Q: What does DFT (PBEsol) give for the (10-10) surface of 1T-nickel ditelluride (13.3 Å thick)?
A: The work function is 4.70 eV.
As measured, NiTe2 (P-3m1) has a work function of 4.5 eV (single crystal, (0001) face, 300 K, low-energy cutoff in two-photon photoemission).